Calculated properties

Rb2Na2SeTe [P4mm], on the lattice of Cs2Na2SeTe by r²SCAN => mean nearest-neighbor separation 3.290 Å, ⟨d$_{NN}$⟩ (Rb site, 9-fold coordination) 3.843 Å
GaZrN2 [C2/m] by vdW-DF3-opt2 => cell volume per atom 11.5 Å³/atom
Heusler MnCo$_{2}$Ge, biaxially strained by -4.5% in the (001) plane by HSE06 => computed E$_{gap}$ 0.00 eV; vs experimental value: unstrained MnCo2Ge (L21 Heusler, Fm-3m): band gap 0 eV (metallic, no gap)
C$_{3}$BrN [P2$_{1}$/m] by PBEsol+D3 (remark: doubtful) => hole eff. mass (directional harmonic avg.) 1.084 mₑ
Ba$_{2}$MnZn$_{2}$Sb$_{2}$O$_{2}$ [I4/mmm] by r²SCAN+SOC => magnetization M 0.55 μB per atom
CsSnGaCl$_{6}$ [P312] by PBEsol+D3(BJ) => effective mass of electrons 1.28 mₑ
SnAg₂SeSTe [Cc, #9] by PBEsol => shear sound speed (polycrystalline) 1.496 km/s, Debye temperature from elastic wave velocities 166.8 K
chalcopyrite BeGeN$_{2}$, biaxially strained by +1.6% in the (100) plane, cell otherwise fixed by DSH => computed minimum vertical band gap 5.091 eV; vs experimental value: unstrained BeGeN2 (Pmc21): band gap 4.9 eV (powder, diffuse reflectance)
Sr2SSe [P4/mmm] by PET-MAD-S 1.6+D3(BJ) (machine-learned potential) => cell volume per atom 28.7 Å³/atom
Ti2N [Cmcm] by r²SCAN => E$_{f}$ -1.44 eV atom⁻¹; vs experimental value: Ti2N (P42/mnm): formation enthalpy -397.4 kJ/mol (handbook value quoted as experimental)
AgGa$_{2}$PSe$_{2}$ [I-4m2] by HLE17 => computed E$_{gap}$ 0.99 eV
VMo2TaS8 [Pmm2], +1.5% shear strain between [010] and [100] by r²SCAN+D3(BJ) => average DOS within approximately ±0.4 eV of the Fermi level 0.468 states/eV per atom, ΔE vs. the undeformed cell 0.156 meV atom⁻¹, shear stress σ$_{s}$ 0.178 GPa